DFT results

When CdZr2Au3 (space group P4/mmm) is calculated with r2SCAN-L, the volume per atom is 20 A^3/atom.

When Cs2TaNbO6 (space group R3m, rhombohedral) is calculated with r²SCAN, the volume per atom is 15 A^3/atom.

We ran r2SCAN+D4 on MgHg3Te4 (space group R3m, rhombohedral) and found that its volume per atom is 35 A^3/atom.

We ran optB88-vdW on BaAg2SiSe4 (space group I-42m) and found that its volume per atom is 27 A^3/atom.

When Ti3WAl2 (space group P4/mmm, tetragonal) is calculated with optB86b-vdW, the volume per atom is 16 A^3/atom.

We ran vdW-DF3-opt1 on InGaSTe (space group Pm) and found that its volume per atom is 26 A^3/atom.

When ZnSnSb2 (space group I-42d, tetragonal) ((110) in-plane biaxial strain of +1.5%) is calculated with r2SCAN+SOC, the volume per atom is 32 A^3/atom.

We ran HISS on Cu2CdSnTe3S (space group Cm) and found that its volume per atom is 28 A^3/atom.

We ran r²SCAN on MgMnCo2 (space group P4/mmm) (-1.5% biaxial strain in the (001) plane) and found that its volume per atom is 12 A^3/atom.

We ran r²SCAN on SnPb3STe3 (space group Pmm2, orthorhombic) and found that its volume per atom is 33 A^3/atom.

When Cr2Mn3Al (space group P4/mmm, tetragonal) is calculated with r²SCAN, the volume per atom is 11 A^3/atom.

When Y6Sb3Te2Se (space group C2/m, monoclinic) is calculated with TM, the volume per atom is 28 A^3/atom.

When 3R-AgAlO2 ((10-10) in-plane biaxial strain of +2.4%) is calculated with LDA, the volume per atom is 11 A^3/atom. As measured, unstrained AgAlO2 (P63/mmc) has a volume of 11.09 Å³/atom (diffraction).

When Ti2WC2 (space group R3m, rhombohedral) is calculated with optB88-vdW, the volume per atom is 12 A^3/atom.

When CaMg2Bi2 (space group P-3m1, trigonal) is calculated with r²SCAN, the volume per atom is 30 A^3/atom. When CaMg2Bi2 (P-3m1) is measured, the volume is 29.57 Å³/atom (173 K, diffraction).

We ran OFR2 on YHfB4 (space group P6/mmm, hexagonal) and found that its volume per atom is 11 A^3/atom.

We ran PBEsol on La6Zn4AlSn (space group I4/mmm, tetragonal) and found that its volume per atom is 26 A^3/atom.

We ran r²SCAN on Au4In7Pd (space group P-43m, cubic) and found that its volume per atom is 23 A^3/atom.

We ran r2SCAN+D4 on CaMg2S3 (space group Immm, orthorhombic) and found that its volume per atom is 19 A^3/atom.

We ran MACE-MPA-0 (machine-learned potential) on CoNiGe4 (space group R-3m, rhombohedral) (pressure: 2.5 GPa) and found that its volume per atom is 15 A^3/atom.

When CdHgZn2Te4 (space group P-42m, tetragonal) is calculated with Stillinger-Weber (force field), the volume per atom is 31 A^3/atom.

When Cs2ThSnS4 (space group P2/m) is calculated with r2SCAN+SOC, the volume per atom is 32 A^3/atom.

When BaSnV2O8 (space group P-3m1, trigonal) is calculated with HSE06, the volume per atom is 16 A^3/atom.

We ran TM on Ni5AuSn6 (space group R-3, rhombohedral) (pressure: 12 GPa) and found that its volume per atom is 16 A^3/atom.